{"compound": "iron titanium oxide FeTiO₃", "space_group": "P1", "method": "r2SCAN+U", "bulk modulus [GPa]": 185, "observed": "FeTiO3 (R-3): bulk modulus 177 GPa (high-pressure X-ray diffraction)"}
{"compound": "intermetallic Pt₂AuAl", "space_group": "P4/mmm", "method": "r2SCAN meta-GGA", "field gradient Vzz (Al) [×10²¹ V/m²]": -0.58, "field gradient's asymmetry (Al)": 0.00, "quadrupole coupling size (Al) [MHz]": 2.04, "highest NQR line (Al) [MHz]": 0.613}